Calculated properties

According to PBEsol, SrLaCuS3 (Cmcm) (-1.6% uniaxial strain along [010]) has a volume per atom of 22.7 Å³/atom. At the PET-OMat-S (machine-learned potential) level, CrSrF₆ (Fm-3m) shows a volume per atom of 19.7 Å³/atom. Experimentally, CrSrF6 (R-3m) has a volume of 12.52 Å³/atom (diffraction). At the PBEsol level, MnNiSb₂O₈ (Cmmm) shows a volume per atom of 10.7 Å³/atom. At the HSE06 level, AlRhSr₂ (R3m) shows a volume per atom of 33.1 Å³/atom. According to r2SCAN, Ba₃GeAlSn₂ (Imm2) has a volume per atom of 35.1 Å³/atom. According to PBE+U, CsRbV2F8 (P4/nmm) has a volume per atom of 17.4 Å³/atom. According to HSE06, Mg4ZnS5 (R3m) has a volume per atom of 22.1 Å³/atom. According to PBEsol, SrCd5Bi4 (P-3m1) has a volume per atom of 30.0 Å³/atom. According to MACE-MPA-0 (machine-learned potential), Cs4PtO4 (C2/m) has a volume per atom of 26.1 Å³/atom. According to PBEsol, BiCdAl₃ (P2₁/m) has a volume per atom of 20.8 Å³/atom. According to LDA, TlSbF8 (Amm2) (remark: doubtful: it relaxed to a cell whose proportions differ from the given one's by over 8%) has a volume per atom of 12.7 Å³/atom. According to mBEEF, CdAgY₂ (P4/mmm) (biaxial ε_∥ = +1.2%, (001) plane) has a volume per atom of 25.5 Å³/atom. At the MACE-MPA-0 (machine-learned potential) level, ScLaSrO₄ (I4mm) shows a volume per atom of 14.8 Å³/atom. According to r2SCAN+rVV10, C15 Cr₂Zr has a volume per atom of 14.8 Å³/atom. Experiment gives it a volume of 15.65 Å³/atom (diffraction). At the PBEsol level, Sn₄WC₅ (P3m1) shows a volume per atom of 15.2 Å³/atom. According to PBEsol, GaAlSTeSe (P1) (-1.5% biaxial strain in the (100) plane) has a volume per atom of 25.3 Å³/atom. According to PBEsol, Al₃In₃N₅Sb (P3m1) has a volume per atom of 15.1 Å³/atom. According to PBEsol, Ga₃In₂P₅ (Cm) (-2.4% uniaxial deformation along [010]) has a volume per atom of 21.8 Å³/atom. At the r2SCAN+rVV10 level, C₁₂H₄I₄Se₂S₄ (P-1) (under an applied pressure of 6 GPa) shows a volume per atom of 14.5 Å³/atom. According to HSE06+D3, carbon dioxide (P4₂/mnm) (initial structure: P42/mnm) (remark: doubtful: two programs disagree under rVV10) has a volume per atom of 15.1 Å³/atom. In experiments on CO2 (Pa-3), the volume is 14.82 Å³/atom (150 K, diffraction). According to Tersoff (force field), Ge₃Si (P2₁/m) (biaxial ε_∥ = +1%, (001) plane) has a volume per atom of 22.3 Å³/atom. At the PBEsol level, Ru₂V₃ (P4/mmm) shows a volume per atom of 13.0 Å³/atom. At the rev-vdW-DF2 level, Zn₄Sn₄Te₃Se₅ (Cmm2) (Cmm2 chemical order, 42% hetero-pairs) shows a volume per atom of 28.4 Å³/atom. According to MEAM (force field), Ni₂Mn₃Cr (Amm2) has a volume per atom of 11.9 Å³/atom.